tetragonal MnSr₂Ge₂OS₆ in P4̄2₁m
functional: r²SCAN
shear modulus μ: 20 GPa
E-modulus: 53 GPa

tetragonal VHfGe(1 1 2) slab in I4/mmm
functional: r²SCAN
work function Φ: 4.33 eV

HfMoGe in Pnma, (210) surface
functional: RPBE
N adsorption energy (RPBE): -1.60 eV

orthorhombic Ta₆BaO₁₆ in Amm2
functional: HSE
theoretical smallest direct gap: 4.45 eV
theoretical electronic band gap Eg with SOC included: 3.72 eV

Pr3GaO6 in Cmc21
functional: HSE06 with spin-orbit coupling where it matters, at 300 K
remark: without spin-orbit coupling
HSE06 electron DOS mass: 0.47 m_e

trigonal ZrFeCl₆ in P3̄1c
functional: r2SCAN+rVV10
V/N: 24.5 Å^3/atom
measured: volume = 25.20 Å³/atom (diffraction)

monoclinic AuPd₃Mg₂ in P2₁/m
functional: r²SCAN
total magnetic moment per atom: 0.00 Bohr magnetons per atom

hexagonal Re₂B₃(101̄0) slab in P6₃/mmc
functional: r²SCAN
r2SCAN molecular adsorption energy of CH₄: -0.20 eV

monoclinic Zn₂CaSrAs₃ in C2/m, interstitial sulfur
functional: r2SCAN, against HSE06's band edges
acceptor ionization energy: 0.73 eV
distance of the deepest charge transition level from the closer band edge: 0.11 eV

orthorhombic SnTl₂O₃ in Pnma
functional: r²SCAN
total magnetic moment per atom: 0.00 Bohr magnetons per atom

tetragonal SnHg₈Mg₇Si₁₆As₃₂ in I4̄
functional: HSEsol
V/N: 23.3 Å^3/atom

triclinic PtCd₈Hg₇Se₈S₈ in P1
functional: r2SCAN+rVV10
E_f: -0.44 eV per atom

tetragonal ZrCu₂Rb₂S₄ in P4₂/mcm
functional: DD-r2SCANH with spin-orbit coupling
Eg^dir − Eg (DD-r2SCANH): 0.21 eV

Pt3Cd2Ge in R-3m
functional: r²SCAN
compression modulus: 163 GPa

SmCoC2 in Cc
functional: r2SCAN+rVV10
shear modulus μ: 95 GPa
E-modulus: 243 GPa

VNi7Si16 in Fm-3m
functional: r²SCAN
V/N: 13.3 Å^3/atom

orthorhombic PbGe₃Se₄ in Pmc2₁
functional: r2SCAN+rVV10
E_f: -0.31 eV per atom

tetragonal BiZrCa in P4/nmm
functional: r2SCAN+rVV10
V/N: 27.5 Å^3/atom

orthorhombic SnBiO₂Br in Cmcm
functional: r2SCAN+rVV10
total magnetic moment per atom: 0.00 Bohr magnetons per atom

Co2SbTe in P-6m2
functional: r2SCAN+rVV10
total magnetic moment per atom: 0.66 Bohr magnetons per atom

tetragonal PtLa₂BaO₅ in P4/mbm
functional: r²SCAN
shear modulus μ: 50 GPa
E-modulus: 133 GPa

chalcopyrite SnBeP₂, interstitial copper
functional: a hydrogen-like model (on r2SCAN's band mass)
remark: a hydrogen-like estimate
donor ionization energy ΔED from the conduction band edge: 0.04 eV
distance of the deepest charge transition level from the closer band edge: 0.04 eV

tetragonal BeAg₂GeS₄ in I4̄
functional: G0W0 with spin-orbit coupling
theoretical band gap: 2.77 eV

monoclinic ZrSrGeO₅ in C2/c
functional: HSE
theoretical band gap: 5.49 eV

melilite-type MgBa₂Ge₂O₇
functional: r2SCAN+rVV10
compression modulus: 83 GPa

monoclinic Pb₃Ni₄Si in P2₁/m
functional: r²SCAN
shear modulus μ: 19 GPa
E-modulus: 51 GPa

ruarsite (RuAsS) in P21/c, (001) surface
functional: r²SCAN
work function Φ: 5.00 eV

monoclinic potassium wolframate in C2/m
functional: r2SCAN+rVV10
total magnetic moment per atom: 0.00 Bohr magnetons per atom

monoclinic InTa₄(1 0 0) slab in C2/m, sites: 1
functional: RPA, on RPBE's structures
hydrogen adsorption energy in the random phase approximation: -1.01 eV

orthorhombic Ga₆Fe₆Tb in Immm
functional: r²SCAN
remark: 4f moments left out
total magnetic moment per atom: 1.01 Bohr magnetons per atom

rock-salt zirconium mononitride(1 0 0) slab
functional: the study of adsorption in HSE06+D4 (starting from r2SCAN's structures)
HSE06-D4 adsorption energy of CO: -1.118 eV

cubic Mo₄GaS₈ in F4̄3m
functional: r²SCAN
E_f: -0.93 eV per atom